Crystal	Space group	Case	Functional	Remark	Result	experiment
trigonal AlGa3Se3Te	P3m1	+1.5% biaxial (0001) strain at constant perpendicular cell length	LDA	-	calculated lowest direct bandgap 0.243 eV	-
monoclinic Fe2Ni4S3Se	Cm	-	r²SCAN	-	volume 12 Å³/atom	-
Co7Mo6 μ phase	-	+0.8% axial strain in the [0001] direction	r²SCAN	-	magnetic moment 0.9 Bohr magnetons per atom	-
tetragonal Cr2N4NbW4Zr	I4mm	+1.2% axial strain in the [001] direction	PBEsol	-	D(E) averaged from about 0.4 eV below to about 0.4 eV above EF 0.357 states/eV per atom; uniaxial normal stress (compression negative) 5.554 GPa	-
tetragonal ZnWO4 (zinc tungstate)	I4_1/a	-	HSE06	-	volume 12 Å³/atom	ZnWO4 (P2/c): volume = 11.07 Å³/atom (293 K, diffraction)
cubic NiO6Sr2Ta	Fm-3m	FM state	MS-PBEl	-	magnetic moment 0.1 Bohr magnetons per atom	-
MnCoF6	R-3	-	r²SCAN	not the ground state	incompressibility 34 GPa	-
tetragonal O4VW	I4_1md	-	r²SCAN	-	D(E) averaged from about 0.4 eV below to about 0.4 eV above EF 0.357 states/eV per atom	-
Fe2PtPdNi2	P4/mmm	-	rev-vdW-DF2	-	magnetic moment 1.2 Bohr magnetons per atom	-
tetragonal Al2Ba2O5	P4/mmm	in the unit cell of Ba2Sc2O5	PBEsol	doubtful	hole effective mass mh* harmonically averaged over directions 1.049 m0	-
CoAu5	P4/mmm	+1.5% biaxial strain in the (001) plane, other dimensions held	PBEsol	-	average in-plane stress (σxx + σyy)/2 (tensile > 0) 5.214 GPa	-
In5SbSe9	P31m	-	r2SCAN+D3(BJ)	-	electron band mass 0.48 m0	-
tetragonal Ba2O5Zr2	P4/mmm	-	PBEsol	-	volume 16 Å³/atom	-
triclinic CuV2O6 (copper metavanadate)	P-1	under biaxial strain of -2.4% in the (001) plane	HSE06	-	volume 13 Å³/atom	-
rhombohedral Lu6MoO12	-	-	rSCAN	doubtful	hole effective mass mh* harmonically averaged over directions 2.103 m0	-
FeAsP	P2/m	-	SevenNet-l3i5 (machine-learned potential)	-	incompressibility 162 GPa	-
hexagonal LiI (lithium iodide)	P6_3/mmc	-	LDA	-	calculated lowest direct bandgap 4.157 eV	LiI (Fm-3m): band gap = 5.9 eV
tetragonal Ge2Pb3Sn	I-4m2	under biaxial strain of -2.25% in the (001) plane	LDA	-	D(E) averaged from about 0.2 eV below to about 0.2 eV above EF 0.264 states/eV per atom	-
orthorhombic TlV5	Cmmm	-	PBEsol	without LO-TO splitting	highest phonon wavenumber at q = 0 (without LO–TO splitting) 316 cm⁻¹	-
orthorhombic ordered Cd0.75Hg0.25S	Amm2	under biaxial strain of -1.5% in the (010) plane	r²SCAN	-	hole effective mass mh* harmonically averaged over directions 0.317 m0; median photon energy hν for optical transitions 5.679 eV; energy relative to the unstrained structure 3.206 meV per atom; average in-plane stress (σxx + σyy)/2 (tensile > 0) -1.193 GPa	-
monoclinic Al4BaCaO8	Pm	under biaxial strain of -1.5% in the (100) plane	r²SCAN	-	volume 11 Å³/atom	-
tetragonal LuScSi	I4/mmm	under biaxial strain of -3% in the (001) plane	HSE06	-	calculated band-gap energy 0.0 eV	-
Na2CaHfTe4	P2/m	-1% biaxial strain in the (010) plane	HSE06	-	volume 30 Å³/atom	-
hexagonal Ag3Pt	P6_3/mmc	starting from the Cmcm structure	PBEsol	-	incompressibility 130 GPa	-
rhombohedral CaO4Pu	R-3m	-	PBEsol+U	doubtful	D(E) averaged from about 0.2 eV below to about 0.2 eV above EF 0.278 states/eV per atom; spin polarization near the Fermi level 100 %	-
trigonal Ba2PbTe3	P-3m1	-	HSE06	-	elastic tensor component C33 50.14 GPa; elastic tensor component C44 28.28 GPa; νH 0.263; polycrystalline longitudinal elastic wave velocity vl 3.157 km s⁻¹; isotropic aggregate VS 1.789 km s⁻¹; θD^el 172.5 K	-
L12 Fe3Ga	-	+1% axial strain in the [110] direction	PBEsol	-	D(E) averaged from about 0.2 eV below to about 0.2 eV above EF 0.481 states/eV per atom; average vF 2.804 10⁵ m/s; spin polarization near the Fermi level -25.23 %; maximum local spin moment 2.391 μ_B; energy relative to the unstrained structure 0.432 meV per atom; uniaxial normal stress (compression negative) 1.238 GPa	unstrained Fe3Ga (Fm-3m): ordered moment = 1.5 μB (for Fe, 298 K, site A)
tetragonal GaPd2	I4/mcm	-	HSE06	-	lowest zone-center optical phonon frequency (negative if imaginary) 74.22 cm⁻¹	-
monoclinic S2Se4Sn3Te2W	Pm	-	HSE06	-	calculated band-gap energy 0.0 eV	-
monoclinic ordered Zr0.5Ti0.5S2	P2/m	-	HSE06+D3	-	calculated band-gap energy 1.1 eV	-
monoclinic C20H8N2S4	P2_1	6 GPa	HSE06+D3(BJ)	-	electron band mass 4.67 m0	-
hexagonal Ga2N6Na3Sc3	P-6	under biaxial strain of +0.8% in the (0001) plane	HSE06	-	calculated lowest direct bandgap 1.043 eV	-